Computed values

Q: What does PBEsol+DMFT give for Zr at the Sr position (Zr_Sr) in cubic perovskite strontium ferrate(IV) (25% Zr substitution)?
A: The largest lasting moment of a d shell in the paramagnet is 4.204 μB and the largest instantaneous moment of a d shell is 4.302 μB.

Measurements on Co4N (Pm-3m) find a = 3.738 Å.
Task: estimate the DFT (r2SCAN) result for Co4N [Pm-3m].
Answer: lattice constant a 3.705 Å

Task: estimate the DFT (PBEsol) result for a neutral native Ba interstitial (Ba_i) in Ba3Ge2Te6 [I4/mmm] (33-atom host supercell).
Answer: largest shift of a host atom 0.246 Å

Task: estimate the DFT (r2SCAN) result for N substituting for C in Ti2C [I41/amd] (1 in 8).
Answer: density of states within about 0.4 eV of the Fermi level 0.499 states/eV per atom

Q: What does DFT (r2SCAN) give for a neutral Au vacancy (10-fold site) in Au4Ag7 [P-6m2] (33-atom cell)?
A: The mean outward shift of the defect site's first shell of neighbours is -0.168 Å and the largest shift of a host atom is 0.622 Å.

Q: What does MS-B86bl give for Au substituting for Si (4-fold site) in Pt2Si3 [P63/mmc] (1 in 18)?
A: The density of states within about 0.4 eV of the Fermi level is 0.266 states/eV per atom.

Task: estimate the DFT (PBEsol) result for a potassium substitutional on rubidium in Rb2MnSe2 [Ibam] (1 in every 12 substituted) (remark: not the ground state).
Answer: substitution energy 0.02 eV

Task: estimate the DFT (r2SCAN) result for the (10-10) surface of Ca2Cu3Ga [P63/mmc] (9.2 Å film).
Answer: mean distance to the nearest neighbour 2.645 Å, distance between the film's outermost nuclei 8.093 Å and shortest distance between two atoms 2.439 Å